First-principles data

Sn3PO4F3 [R3]
functional: r2SCAN meta-GGA
theoretical band-gap energy: 4.3 eV
experiment: band gap = 4.31 eV (powder, 295 K, diffuse reflectance)

BiRbK2F6 [R3]
functional: DFT-LDA
theoretical band-gap energy: 4.7 eV

Ca2SrBaSb2O [I4mm], (001)-plane biaxial strain: -3.6%
functional: TASK
theoretical band-gap energy: 1.6 eV

Al2MoW3C2 [P3m1]
functional: TM
theoretical band-gap energy: 0.0 eV

AuPtIrMn [Pmmm], with the lattice vectors of TiIrPtAu
functional: PBEsol+DMFT
theoretical band-gap energy: 0.0 eV

Al4Ga3La [P4/mmm]
functional: HSE12
theoretical band-gap energy: 0.0 eV

Ti7Mo [P4/mmm]
functional: r2SCAN meta-GGA
theoretical band-gap energy: 0.0 eV

PbLaSbO6 [P312], external pressure of 20 GPa
functional: r2SCAN meta-GGA
theoretical band-gap energy: 3.2 eV